Crystal	Symmetry	System	Functional	Remark	ΔE_f [eV per atom]	expt.
Al4P3N	Amm2	-	PBE+D3(BJ)	doubtful: it includes the strain energy of another functional's geometry	-0.62	-
rhombohedral AuBiNCl	R3m, rhombohedral	-	rSCAN	doubtful: it includes the strain energy of another functional's geometry	0.54	-
MgCl2 (anhydrous magnesium chloride)	-	two-dimensional structure	r²SCAN+D4	doubtful: it includes the strain energy of another functional's geometry	-2.18	-
PbCl2	Fm-3m	-	SevenNet-l3i5 (machine-learned potential)	-	-1.19	PbCl2 (PbCl2 structure, Pnma): formation enthalpy = -359.6 kJ/mol
HfTiSiGe	Pm	-	revTPSS	doubtful: it includes the strain energy of another functional's geometry	-0.85	-
HfSeTe	-	sheet	PET-OMat-S (machine-learned potential)	doubtful: it includes the strain energy of another functional's geometry	-1.08	-
trigonal AgAuYTlO4	P3m1, trigonal	1/1 superlattice	PBEsol	-	-1.37	-
Sn2SiGe	P2/m	1 + 1 superlattice	SCAN	doubtful: it includes the strain energy of another functional's geometry	0.20	-
hexagonal BaAgBi	P6_3/mmc, hexagonal	-	optB88-vdW	-	-0.72	-
monoclinic Fe2CoNiB4	Pm, monoclinic	1/1 superlattice	MACE-MPA-0 (machine-learned potential)	-	-0.33	-
tetragonal CoNiCu2	P4mm, tetragonal	-	SCAN	doubtful: it includes the strain energy of another functional's geometry	0.06	-
orthorhombic ScNbSi2	Pmn2_1, orthorhombic	-	PET-OMAD-S (machine-learned potential)	-	-0.81	-
wurtzite InSb	P63mc	-	PET-MAD-S 1.6 (machine-learned potential)	-	-0.23	InSb (F-43m): formation enthalpy = -30.5 kJ/mol
orthorhombic La6LuSc	Pmm2, orthorhombic	1/1 superlattice	r2SCAN	-	0.05	-
monoclinic FeRuSiP	Pm, monoclinic	2/2 superlattice	SevenNet-l3i5 (machine-learned potential)	-	-0.60	-
tetragonal TiSe2 (titanium(IV) selenide)	I-42d, tetragonal	-	PW91	-	-0.88	-
ZrClF	P63/mmc	-	SevenNet-l3i5 (machine-learned potential)	-	-1.85	-
Ti2W2CN	Imm2	-	r2SCAN	-	-0.61	-
Cd2SeTe	P3m1	-	PBEsol	-	-0.45	-
SnBiSbTe4	-	two-dimensional structure	WC	doubtful: it includes the strain energy of another functional's geometry	-0.17	-
rhombohedral ordered Na0.5Li0.5Ta0.5Nb0.5O3	R3, rhombohedral	2/2 superlattice	LDA	-	-2.96	-
rhombohedral PbCdSeS	R3m, rhombohedral	-	PET-OMAD-S (machine-learned potential)	-	-0.52	-
Zr2TaNbN4	Cm	1 + 1 superlattice	r2SCAN	-	-1.60	-
trigonal CoPtNi	P3m1, trigonal	-	LDA	doubtful: it includes the strain energy of another functional's geometry	0.05	-